Calculated properties

R-3m KErS2(0001) on Pnma YF3(101) by r²SCAN+rVV10 with HSE06 band edges (remark: 4f levels left out) → valence offset (film less substrate) 7.90 eV, conduction offset (film less substrate) 0.786 eV
film of TaGe2 on Si (001) by r2SCAN → interface energy 1.14 J/m²
film of NiSi2 (110) [Fm-3m] on KMgF3 (100) [Pm-3m] by r²SCAN+rVV10 (remark: this method failed a lab check: work of separation) → work of separation 0.351 J/m²
tetragonal CrSi2 (space group I4/mmm, No. 139) by r2SCAN → bulk modulus 215 GPa [measured: CrSi2 (P6222): bulk modulus 172 GPa (single crystal)]
film of Ba2TiSi2O8 (100) [P4bm] on SiO2 (101) [I-42d] by r²SCAN+rVV10 → shortest distance across 1.58 Å
film of Zr2Ni (110) [I4/mcm] on GdSb (100) [Fm-3m] by r²SCAN+rVV10 → work of separation 2.13 J/m², shortest distance across 2.88 Å, contact potential -0.638 eV
ScAs (100) [Fm-3m] contact to CdGeAs2 (100) [I-42d] by r²SCAN+rVV10 with HSE06 band edges (remark: this method failed a lab check: a barrier's change between two metals on one substrate) → electron barrier 0.0488 eV, hole barrier 0.405 eV
Ca3AsBr3 (space group Pm-3m) by derived from HSE06 and from an estimate of the branch point (r²SCAN) → shifted height of the branch point above the valence-band top 0.734 eV